- tetragonal Ca-Mg-La compound Ca2Mg3La(110) surface in P4/mmm, 11.0-Å-thick slab: GGA-PBEsol specific surface energy 0.71 J/m^2
- monoclinic PoHgSe2 in C2/m, 2D sheet, thickness of 4 layers: HSE06+D3 cleavage energy 0.39 J/m^2
- ZrIr2Zn in Fm-3m, (110) surface, 8.9 Å film: PET-OMat-S (machine-learned potential) specific surface energy 1.81 J/m^2
- tetragonal Co-Pt-Rh compound Co2PtRh12 in I4/m: r²SCAN V/N 13.6 Å3/atom
- trigonal lanthanum indium nitride La9In3N2 in P-3m1, neutral C interstitial, 28 atoms per supercell: GGA-PBEsol density of electronic states g(E) within roughly 0.4 eV on either side of the Fermi level 0.741 states/eV per atom
- monoclinic Co-Cu compound CoCu3(010) surface in C2/m, 4.9-Å-thick slab: GGA-PBEsol vacuum work function 4.52 eV
- SnSi2Ge3 in C2221: GFN1-xTB (tight binding) GH 33.56 GPa, Hill-averaged Young's modulus 87.58 GPa, Poisson's ratio from the Hill-averaged bulk and shear moduli 0.305, theoretical Vickers hardness (Hv, empirical model) 5.068 GPa, longitudinal sound speed in the polycrystalline material 5.181 km s⁻¹, transverse wave speed cT in a polycrystalline solid 2.745 km s⁻¹
- monoclinic La2Fe2P2N(110) surface in C2/m, 3.5-Å-thick slab: r²SCAN vacuum work function 2.54 eV
- Ir8Cu in I4/mmm: PET-OMAD-S (machine-learned potential) V/N 13.8 Å3/atom
- orthorhombic zirconium telluride ZrTe5 in Cmcm, Pd atom occupying a Zr lattice site, dopant: Pd, 16.7%: HSE calculated occupied-unoccupied gap 0.000 eV
- orthorhombic Cu2SiS3 in Cmc21: TPSSh calculated maximum bandgap in the neighbourhood of the Fermi energy 2.174 eV, calculated occupied-unoccupied gap 2.174 eV [lab value: Cu2SiS3 (Cc): band gap = 2.56 eV (powder)]
- rhombohedral titanium molybdenum carbide TiMoC(11-20) surface in R3m, 6.0-Å-thick slab: LDA vacuum work function 3.69 eV
- monoclinic ordered Cd0.75Zn0.25Se0.75Te0.25(010) surface in Cm, 10.7-Å-thick slab: HSE calculated direct band gap 2.253 eV
- ThSi2-type YSi2 in I41/amd: HISS density of electronic states g(E) within roughly 0.2 eV on either side of the Fermi level 0.359 states/eV per atom
- orthorhombic Ti-Nb-Ni compound TiNbNi(010) surface in Ima2, 9.1-Å-thick slab: GGA-PBEsol density of electronic states g(E) within roughly 0.2 eV on either side of the Fermi level 1.206 states/eV per atom
- tetragonal W-Ag compound W4Ag in I4/m: GGA-PBEsol density of electronic states g(E) within roughly 0.4 eV on either side of the Fermi level 0.780 states/eV per atom